Simulation summary

| crystal | symmetry | system | observed | functional | remark | result |
|---|---|---|---|---|---|---|
| ordered Mg$_{0.5}$Hg$_{0.25}$Zn$_{0.25}$Se | No. 121 | - | - | HISS+SOC | - | calculated band gap 2.4 eV |
| Zn$_2$MgS$_3$ | No. 160 | - | - | GGA-PBEsol | - | formation energy -1.0 eV/atom |
| L12 Pd$_3$Fe | No. 221 | - | a = 3.849 Å | r²SCAN | - | lattice constant a 3.860 Å; density 10.83 g/cm³; mean distance to the nearest neighbour 2.730 Å; shortest distance from Pd to its first shell of neighbours 2.730 Å; longest distance from Pd to its first shell of neighbours 2.730 Å |
| ordered In$_{0.5}$Al$_{0.5}$N | No. 166 | pressurized to 12 GPa | In0.5Al0.5N (alloy, wurtzite, P63mc): optical gap = 2.56 eV (film, sputtered on sapphire, degenerate n-type 10^20-10^21 cm-3, Burstein-Moss shifted) | r²SCAN0 | - | calculated band gap 4.7 eV |
| GaAgSe$_2$O$_8$ | No. 12 | -3% (001) biaxial strain | - | r²SCAN+D3(BJ)-ATM | without LO-TO splitting | highest zone-center phonon 970 cm-1 |
| Zn$_2$Hg$_2$BeSe$_5$ | No. 119 | - | - | GGA-PBEsol | - | bulk modulus 61 GPa |
| BaAgSi | P63/mmc | - | - | GGA-PBEsol | - | volume 27 Å³/atom |
| CuNiRhZr | No. 47 | +1.5% axial strain in the [001] direction | - | HSE | - | lowest optical phonon at the zone centre (negative if imaginary) 141.4 cm⁻¹ |